{"compound": "full-Heusler MnCo2Ge", "system": "(111) plane strained biaxially by +2%, remaining dimensions unchanged", "method": "HISS", "calculated energy gap [eV]": 0.00, "measured": "unstrained MnCo2Ge (L21 Heusler, Fm-3m): band gap = 0 eV (metallic, no gap)"}
{"compound": "L10 iron platinum", "method": "HSE03", "calculated energy gap [eV]": 0.00}
{"compound": "K2CdSiTe4", "space_group": "I-42m", "method": "RS-DDH", "calculated energy gap [eV]": 2.15}
{"compound": "Ru3CuPtNi7", "space_group": "Pmmm", "method": "HSE06 hybrid DFT", "calculated energy gap [eV]": 0.00}
{"compound": "HfFeCo4", "space_group": "F-43m", "method": "PBEsol+DMFT", "calculated energy gap [eV]": 0.00}
{"compound": "ordered Ti2MnRh2AuAl1.5Ga0.5", "space_group": "Fmm2", "system": "under uniaxial strain of -3% in the [010] direction", "method": "HSE06 hybrid DFT", "calculated energy gap [eV]": 0.00}
{"compound": "ZrCoGa5", "space_group": "P4/mmm", "method": "rSCAN", "calculated energy gap [eV]": 0.00}
{"compound": "GeTeS4", "space_group": "P2/m", "method": "HSE06+D3(BJ)", "calculated energy gap [eV]": 0.49}
{"compound": "Hf2Mo", "space_group": "C2/m", "system": "on the lattice of Ti2Mo", "method": "HSE06 hybrid DFT", "calculated energy gap [eV]": 0.00}
{"compound": "Pb7Si2C3", "space_group": "Cm", "method": "r2SCAN meta-GGA", "calculated energy gap [eV]": 0.00}
{"compound": "FeCo5Li2", "space_group": "I4/mmm", "system": "under uniaxial strain of -2.4% in the [100] direction", "method": "r2SCAN meta-GGA", "calculated energy gap [eV]": 0.00}
{"compound": "PbNb2O6", "space_group": "Pmma", "method": "BLYP", "calculated energy gap [eV]": 1.68}
{"compound": "PF3", "space_group": "Ama2", "method": "HSE06+D3", "calculated energy gap [eV]": 7.29}
{"compound": "Cd4Ga6O12S", "space_group": "I-43m", "method": "DD-r2SCANH", "calculated energy gap [eV]": 4.58}
{"compound": "BaAgN", "space_group": "C2/c", "system": "under uniaxial strain of +2.4% in the [010] direction", "method": "HSE06 hybrid DFT", "calculated energy gap [eV]": 1.26}
{"compound": "TaAs2", "space_group": "C2/m", "system": "-1% biaxial strain in the (001) plane", "method": "HSE06 hybrid DFT", "calculated energy gap [eV]": 0.00}